We ran vdW-DF-cx on an atomically thin sheet of trigonal WSSe (#164) (5L) (remark: doubtful) and found that its electron affinity (EA) is 4.3 eV.

We ran r2SCAN meta-GGA on the trigonal GaAlNP(11-20) surface (#156) (7.0 Å slab) and found that its electron affinity (EA) is 4.1 eV.

When the (100) surface of Ca4P2O (I4/mmm) (4.5 Å film) is calculated with DFT (PBEsol), the electron affinity (EA) is 1.9 eV.

We ran HSE06@PBE on the (100) surface plane of orthorhombic hafnium oxide (HfO2) (#29) (5.3 Å slab) and found that its electron affinity (EA) is 2.6 eV. Experimentally, HfO2 (phase not stated) has an electron affinity of 2.5 eV.

When a sheet of Hf2ZrTiN4Br4 (Fmm2) (1 layer) is calculated with r²SCAN+D3(BJ) (remark: doubtful), the electron affinity (EA) is 4.9 eV.

We ran DFT (PBEsol) on the trigonal GeSiCSn(11-20) surface (#156) (7.4 Å slab) and found that its electron affinity (EA) is 4.3 eV.

When the (11-20) surface of wurtzite InAs (P63mc) (4.3 Å film) is calculated with HSEsol, the electron affinity (EA) is 3.4 eV. As measured, InAs (F-43m) has an electron affinity of 4.9 eV (300 K).

We ran HSE06@PBE on a sheet of alpha-GeSe (Pnma) (2 layers) and found that its electron affinity (EA) is 3.3 eV. As measured, GeSe (Pnma) has an electron affinity of 4.27 eV (ionisation energy less the band gap).